DFT results

## Li3VTe4 (space group P-43m, no. 215)
RS-DDH results
computed lowest direct band-gap energy E_dir: 2.664 eV

## HgTl2PbBr4 (space group C2/m)
SOGGA results
computed lowest direct band-gap energy E_dir: 2.099 eV

## marcasite-type ruthenium diarsenide (space group Pnnm, no. 58), ε_[001] = +1%, uniaxial
TASK results
computed lowest direct band-gap energy E_dir: 1.002 eV

## AgCuAl2O4 (space group P-6m2, no. 187), -0.5% isotropic strain within the (0001) plane
HSE06 results
computed lowest direct band-gap energy E_dir: 3.569 eV

## SrCdOTe (space group P63mc)
HSE06 results
computed lowest direct band-gap energy E_dir: 2.026 eV
directional harmonic mean hole mass ⟨1/mh*⟩⁻¹: 0.341 m0
shear modulus (VRH average): 20.93 GPa
VRH Young's modulus: 54.45 GPa
elastic modulus C11: 79.73 GPa
elastic modulus C12: 36.80 GPa

## K2Ag2ThS4 (space group C2/m), -0.8% uniaxial strain along [100]
r2SCAN results
computed lowest direct band-gap energy E_dir: 1.916 eV

## Rb2TlI3 (space group Immm, no. 71)
r2SCAN results
computed lowest direct band-gap energy E_dir: 3.833 eV

## ordered AlP0.5Sb0.5 (space group Pmc21, no. 26), -1% isotropic strain within the (001) plane
LDA results
computed lowest direct band-gap energy E_dir: 0.798 eV

## Na2PdC2 (space group P-3m1, no. 164), ε_[0001] = -2.4%, uniaxial
HSE12s results
computed lowest direct band-gap energy E_dir: 1.661 eV
experiment: unstrained Na2PdC2 (P-3m1): smallest direct gap 2.09 eV (powder, diffuse reflectance)

## In2Al2P3As (space group R3m, no. 160), ε_[0001] = -1%, uniaxial
DD-RSH-CAM results
computed lowest direct band-gap energy E_dir: 1.856 eV

## SnSi2 (space group I-4m2, no. 119)
HSE06 results
computed lowest direct band-gap energy E_dir: 0.864 eV

## Rb2ZrF4Cl2 (space group C2/m)
DD-RSH-CAM results
computed lowest direct band-gap energy E_dir: 9.540 eV